First-principles data

Q: What does DFT-PBEsol give for Hf2ZrAl in No. 25?
A: The lattice parameter along the a axis is 3.091 Å, the unit-cell edge length b is 4.962 Å and the unit cell dimension c is 5.289 Å.

Task: estimate the DFT-PBE result for a Sb-for-Ge substitution in ordered Si0.5Ge0.5 in No. 44 (substituted fraction x = 1/16).
Answer: lattice parameter along the a axis 3.976 Å, unit-cell edge length b 6.906 Å, unit cell dimension c 6.920 Å, average bond length at the dopant site (4 nearest neighbors) 2.632 Å and atomic volume change ΔΩ/Ω_0 1.659 %

Task: estimate the DFT-PBEsol result for Rh5Ga2As in No. 55.
Answer: lattice parameter along the a axis 5.385 Å, unit-cell edge length b 10.13 Å and unit cell dimension c 4.024 Å

As measured, KO3Br (R3m) has a = 6.01, c = 8.162 Å (295 K, powder X-ray diffraction).
Task: estimate the DFT-PBE result for KO3Br in No. 160.
Answer: lattice parameter along the a axis 6.049 Å and unit cell dimension c 8.871 Å

Task: estimate the DFT-r2SCAN result for a Nb-for-Hf substitution in rock-salt hafnium(III) nitride in No. 225 (substituted fraction x = 1/27).
Answer: lattice parameter along the a axis 4.522 Å, average bond length at the dopant site (6 nearest neighbors) 2.315 Å and atomic volume change ΔΩ/Ω_0 -0.168 %

Q: What does DFT-PBEsol give for an As-for-Se substitution in ordered CdS0.5Se0.5 in No. 160 (biaxial ε_∥ = +0.5% in (0001) ({111} in cubic indices), 25% As)?
A: The lattice parameter along the a axis is 4.233 Å, the unit cell dimension c is 20.65 Å, the average bond length at the dopant site (4 nearest neighbors) is 2.581 Å and the atomic volume change ΔΩ/Ω_0 is 0.334 %.

Task: estimate the DFT-PBE result for ordered Ta1.5Nb0.5O5 in No. 8.
Answer: lattice parameter along the a axis 7.736 Å, unit-cell edge length b 7.775 Å, unit cell dimension c 6.857 Å and lattice angle β of the conventional cell 106.5 °

Task: estimate the DFT-PBE result for a Si-for-N substitution in Zr3N4 (trizirconium tetranitride) in No. 141 (substituted fraction x = 1/16).
Answer: lattice parameter along the a axis 6.524 Å, unit cell dimension c 9.309 Å, average bond length at the dopant site (4 nearest neighbors) 2.729 Å and atomic volume change ΔΩ/Ω_0 3.044 %

Task: estimate the DFT-PBE result for a S-for-Cl substitution in FePCl in No. 31 (x_S = 12.5%).
Answer: lattice parameter along the a axis 3.275 Å, unit-cell edge length b 5.029 Å, unit cell dimension c 5.483 Å, average bond length at the dopant site (3 nearest neighbors) 2.321 Å and atomic volume change ΔΩ/Ω_0 -2.839 %

Task: estimate the DFT-r2SCAN result for a Nb-for-Ti substitution in ZrTiNO in No. 160 (x_Nb = 25%).
Answer: lattice parameter along the a axis 3.163 Å, unit cell dimension c 15.44 Å, average bond length at the dopant site (6 nearest neighbors) 2.242 Å and atomic volume change ΔΩ/Ω_0 1.791 %

Task: estimate the DFT (LDA) result for B3N2P in Imm2.
Answer: lattice parameter along the a axis 2.755 Å, unit-cell edge length b 8.348 Å, unit cell dimension c 3.918 Å, density 3.370 g/cm³, average nearest-neighbor distance 1.631 Å and shortest interatomic distance d_min 1.584 Å

Task: estimate the DFT-PBEsol result for InGa3P2As2 in Pmm2 (under +1% of biaxial strain in the (001) plane ({001} on the underlying tetragonal axes)).
Answer: lattice parameter along the a axis 4.026 Å, unit-cell edge length b 4.038 Å and unit cell dimension c 11.24 Å

Task: estimate the PBE+D3(BJ) result for an As-for-Se substitution (site 4 of 6) in WMo2Se6 in No. 8 (substituted fraction x = 1/18).
Answer: lattice parameter along the a axis 12.57 Å, unit-cell edge length b 3.295 Å, unit cell dimension c 9.817 Å, average bond length at the dopant site (3 nearest neighbors) 2.547 Å and atomic volume change ΔΩ/Ω_0 -1.251 %

Q: What does DFT-PBEsol give for GeSi4C in No. 156?
A: The lattice parameter along the a axis is 3.604 Å, the unit cell dimension c is 9.032 Å, the density is 3.219 g/cm³, the average nearest-neighbor distance is 2.131 Å and the shortest interatomic distance d_min is 1.900 Å.

Q: What does DFT-PBE give for Co9S8 in I4/mmm?
A: The lattice parameter along the a axis is 6.923 Å and the unit cell dimension c is 9.791 Å.

Experimentally, Ti3Al (P63/mmc) has a = 5.77, c = 4.64 Å (DO19).
Q: What does DFT-r2SCAN give for Ti3Al (trititanium aluminide) in No. 194?
A: The lattice parameter along the a axis is 5.753 Å and the unit cell dimension c is 4.631 Å.

Q: What does rev-vdW-DF2 give for an O-for-N substitution (site 1 of 2) in BN (boron nitride) in No. 187 (substituted fraction x = 1/18)?
A: The lattice parameter along the a axis is 2.511 Å, the unit cell dimension c is 6.407 Å, the average bond length at the dopant site (3 nearest neighbors) is 1.496 Å and the atomic volume change ΔΩ/Ω_0 is -1.065 %.

Task: estimate the DFT-PBE result for a Cd-for-Zn substitution (next to 3 Au) in Mg2AuAgZn2 in No. 187 (substituted fraction x = 1/12).
Answer: lattice parameter along the a axis 4.559 Å, unit cell dimension c 5.927 Å, average bond length at the dopant site (3 nearest neighbors) 2.748 Å and atomic volume change ΔΩ/Ω_0 1.458 %

Q: What does DFT-PBE give for PdZnAl4 in No. 97?
A: The lattice parameter along the a axis is 6.237 Å, the unit cell dimension c is 5.021 Å, the density is 4.756 g/cm³, the average nearest-neighbor distance is 2.622 Å and the shortest interatomic distance d_min is 2.511 Å.

Task: estimate the DFT-PBEsol result for ZrNi4As2 in No. 136.
Answer: lattice parameter along the a axis 6.992 Å, unit cell dimension c 3.719 Å, density 8.693 g/cm³, average nearest-neighbor distance 2.396 Å and average distance between Zr and its 18 nearest neighbours 3.004 Å

Task: estimate the DFT-PBE result for In substituting for Ge (site 3 of 4) in Ge2SiN4 in Pm (1 in 12).
Answer: lattice parameter along the a axis 8.030 Å, unit-cell edge length b 3.069 Å, unit cell dimension c 8.046 Å, average bond length at the dopant site (4 nearest neighbors) 2.063 Å and atomic volume change ΔΩ/Ω_0 2.278 %

Q: What does DFT (LDA) give for Cu2InAlO4 in No. 10?
A: The lattice parameter along the a axis is 5.345 Å, the unit-cell edge length b is 3.024 Å, the unit cell dimension c is 5.920 Å and the lattice angle β of the conventional cell is 107.9 °.

Task: estimate the PBE+D3(BJ) result for VSn2S6 in C2/m.
Answer: lattice parameter along the a axis 18.89 Å, unit-cell edge length b 3.526 Å, unit cell dimension c 5.545 Å, density 4.323 g/cm³, average nearest-neighbor distance 2.467 Å and lattice angle β of the conventional cell 90.04 °

Task: estimate the DFT-PBE result for K2NaCl3 in P-3m1.
Answer: lattice parameter along the a axis 4.321 Å and unit cell dimension c 10.69 Å

Q: What does PBE+D3(BJ) give for Ge substituting for Ga (site 3 of 4) in Ga4Se3S in P3m1 (under -2.4% of biaxial strain in the (0001) plane, 1 in 16)?
A: The lattice parameter along the a axis is 3.639 Å, the unit cell dimension c is 16.05 Å, the average bond length at the dopant site (4 nearest neighbors) is 2.518 Å and the atomic volume change ΔΩ/Ω_0 is 0.133 %.

Task: estimate the DFT-PBEsol result for an Ag-for-Mg substitution (10-fold site) in Mg4GaBi in No. 166 (substituted fraction x = 1/16).
Answer: lattice parameter along the a axis 4.635 Å, unit cell dimension c 23.74 Å, average bond length at the dopant site (10 nearest neighbors) 3.020 Å and atomic volume change ΔΩ/Ω_0 -0.856 %

Experiment gives TiS2 (hexagonal, P-3m1) a density of 3.22 g/cm³.
Q: What does DFT-PBEsol give for TiS2 in I-42d?
A: The lattice parameter along the a axis is 5.405 Å, the unit cell dimension c is 9.957 Å, the density is 2.558 g/cm³, the average nearest-neighbor distance is 2.259 Å and the shortest interatomic distance d_min is 2.259 Å.

Task: estimate the DFT-PBEsol result for a P-for-S substitution in a sheet of TaS2 (tantalum disulphide) (substituted fraction x = 1/24).
Answer: lattice parameter along the a axis 3.333 Å, geometric thickness (center to center of the outermost atoms) 3.148 Å, average bond length at the dopant site (3 nearest neighbors) 2.458 Å and relative change in area per atom 0.246 %

Task: estimate the DFT-r2SCAN result for a Fe-for-Pd substitution in ThPd4Al8 in No. 12 (substituted fraction x = 1/8).
Answer: lattice parameter along the a axis 10.35 Å, unit-cell edge length b 8.844 Å, unit cell dimension c 5.369 Å, average bond length at the dopant site (10 nearest neighbors) 2.604 Å and atomic volume change ΔΩ/Ω_0 -1.508 %

Task: estimate the DFT-PBE result for a N-for-O substitution (site 1 of 8) in ordered Mg0.5Zn0.5O in No. 156 (x_N = 12.5%).
Answer: lattice parameter along the a axis 3.283 Å, unit cell dimension c 21.04 Å, average bond length at the dopant site (4 nearest neighbors) 2.027 Å and atomic volume change ΔΩ/Ω_0 0.108 %

Q: What does DFT-PBEsol give for an Ag-for-Mg substitution in MgAl7 in No. 166 (substituted fraction x = 1/4)?
A: The lattice parameter along the a axis is 2.869 Å, the unit cell dimension c is 56.03 Å, the average bond length at the dopant site (12 nearest neighbors) is 2.911 Å and the atomic volume change ΔΩ/Ω_0 is -1.413 %.

Task: estimate the PBE+D3(BJ) result for Ta substituting for Mo (site 3 of 3) in WMo3S8 in Pmm2 (1 in 6).
Answer: lattice parameter along the a axis 3.177 Å, unit-cell edge length b 11.94 Å, unit cell dimension c 5.502 Å, average bond length at the dopant site (6 nearest neighbors) 2.429 Å and atomic volume change ΔΩ/Ω_0 0.536 %